MgZnSe$_2$ in No. 156
functional: PBEsol+D3
wavenumber of the lowest-lying optical phonon at the Brillouin zone centre (negative if imaginary): 42.34 1/cm

rock-salt BaS in Fm-3m, +1% biaxial strain in the (001) plane
functional: DFT-PBEsol
Poisson's ratio (Voigt–Reuss–Hill average): 0.255
longitudinal wave speed c$_L$ in a polycrystal: 4.213 km s⁻¹
polycrystalline transverse sound velocity: 2.417 km s⁻¹
elastic-constant Debye temperature T$_D$: 250.7 K

MgZnO2 in P-6m2, -1% uniaxial strain along [1-100]
functional: rigid-ion Morse (force field)
volume per atom: 11 Å3/atom

BeZnS$_2$ in No. 156, +1.5% biaxial strain in the (0001) plane
functional: DFT-PBEsol
G$_{VRH}$: 43.18 GPa
Young's modulus (Voigt–Reuss–Hill average): 109.5 GPa
elastic tensor component C$_{11}$: 131.8 GPa
elastic tensor component C$_{12}$: 50.33 GPa
elastic tensor component C$_{13}$: 41.87 GPa

2H-SnS2 in P-3m1, +0.75% biaxial strain in the (0001) plane
functional: DFT (LDA)
hole effective mass (harmonic mean over directions): 0.581 m₀
ΔE vs. the undeformed cell: 1.134 meV atom⁻¹
average of the two in-plane principal stresses (tension taken as positive): 1.107 GPa

Rb (rubidium) in No. 139
functional: DFT-r2SCAN
volume per atom: 94 Å3/atom
measured: Rb (Im-3m): volume 88.23 Å³/atom (77 K, diffraction)

TiB2 in P6/mmm, on the lattice of MgB2
functional: DFT-r2SCAN
electrical resistivity at 300 K: 10 μΩ cm
measured: unstrained TiB2 (P6/mmm): resistivity 7 μΩ cm

body-centered cubic lithium metal, at 0.5 GPa
functional: DFT-r2SCAN
mean density of states in a window of roughly ±0.2 eV centred on E$_F$: 0.433 states/eV per atom
mean Fermi velocity ⟨v$_F$⟩: 9.289 10⁵ m/s
free-carrier plasma energy averaged over all directions: 7.044 eV
direction-averaged ρλ: 9.440 10⁻¹⁶ Ω m²
measured: Li (Im-3m) at ambient pressure: plasma energy 6.4 eV (Drude fit to optical data)

LiF (lithium fluoride) in No. 225
functional: PBE+D3
electron band mass: 0.86 m₀

zinc-blende BeSe in F-43m
functional: GW (G0W0@PBE)
calculated direct band gap: 5.835 eV
measured: smallest direct gap 5.5 eV (zincblende, direct gap at zone centre)

zinc-blende GaP in F-43m, +2.4% biaxial strain in the (001) plane
functional: revPBE
calculated direct band gap: 1.604 eV
measured: unstrained GaP (zincblende, F-43m): smallest direct gap 2.78 eV (300 K)

TiWCuNi in No. 216
functional: EAM (force field)
remark: doubtful: the cell is unstable against strain in DFT
G$_{VRH}$: 67.32 GPa
Young's modulus (Voigt–Reuss–Hill average): 179.4 GPa
elastic tensor component C$_{11}$: 222.0 GPa
elastic tensor component C$_{12}$: 156.2 GPa
elastic tensor component C$_{44}$: 108.3 GPa
Poisson's ratio (Voigt–Reuss–Hill average): 0.332